Computed values

When TiWHf2O8 (space group C2/m) (+1.6% biaxial (010) strain at constant perpendicular cell length) is calculated with GGA-PBEsol (remark: doubtful), the DOS near E_F (about ±0.4 eV) is 0.534 states/eV per atom.
When Zn13Fe (space group C2/m) is calculated with WC, the DOS near E_F (about ±0.4 eV) is 0.297 states/eV per atom.
When Nb3Ti2HfN6 (space group C2/m) (uniaxial strain ε = +1% along [001]) is calculated with GGA-PBEsol, the DOS near E_F (about ±0.4 eV) is 0.422 states/eV per atom, the strain energy per atom is 1.161 meV per atom and the tension-positive uniaxial stress is 3.671 GPa.
When MoWTe4 (space group P2_1/m) (uniaxial strain ε = +1.5% along [100]) is calculated with GGA-PBEsol, the DOS near E_F (about ±0.4 eV) is 0.354 states/eV per atom.
We ran GGA-PBE on MoW2S9 (space group Cmmm) and found that its DOS near E_F (about ±0.4 eV) is 0.631 states/eV per atom.
When Sn2AlGaMn2 (space group P4mm) (ferromagnetic (100) planes stacked antiferromagnetically) is calculated with LAK, the DOS near E_F (about ±0.4 eV) is 0.408 states/eV per atom and the maximum site-projected spin moment is 3.555 μB.
As measured, Sn6Mn6Mg (P6/mmm) has an ordered moment of 2.32 μB (powder, for Mn, 2 K, neutron diffraction). We ran r²SCAN on Sn6Mn6Mg (space group P6/mmm) and found that its DOS near E_F (about ±0.4 eV) is 0.577 states/eV per atom, its spin polarization near E_F is -25.05 % and its maximum site-projected spin moment is 3.169 μB.
When HfTiVN3 (space group P-3m1) is calculated with optB88-vdW, the DOS near E_F (about ±0.4 eV) is 0.561 states/eV per atom.